Benchmark for delta-TiCu

### Lattice constant c
| source | value | notes |
|---|---|---|
| GGA-PBE | 3.828 Å | calculated |
| r2SCAN meta-GGA | 3.764 Å | calculated |
| GGA-PBEsol | 3.797 Å | calculated |
| expt. | 2.856 Å | diffraction |

### Lattice constant a
| source | value | notes |
|---|---|---|
| GGA-PBEsol | 2.685 Å | calculated |
| r2SCAN meta-GGA | 2.731 Å | calculated |
| GGA-PBE | 2.739 Å | calculated |
| expt. | 3.14 Å | diffraction |

### Volume
| source | value | notes |
|---|---|---|
| r2SCAN meta-GGA | 14.02 Å³/atom | calculated |
| vdW-DF-cx | 13.76 Å³/atom | calculated |
| PW91 | 14.25 Å³/atom | calculated |
| HSE06 hybrid DFT | 14.29 Å³/atom | calculated |
| GGA-PBEsol | 13.66 Å³/atom | calculated |
| DFT-LDA | 13.14 Å³/atom | calculated |
| GGA-PBE | 14.35 Å³/atom | calculated |
| OFR2 | 13.81 Å³/atom | calculated |
| MACE-MPA-0 (machine-learned potential) | 14.43 Å³/atom | calculated |
| expt. | 14.08 Å³/atom | diffraction |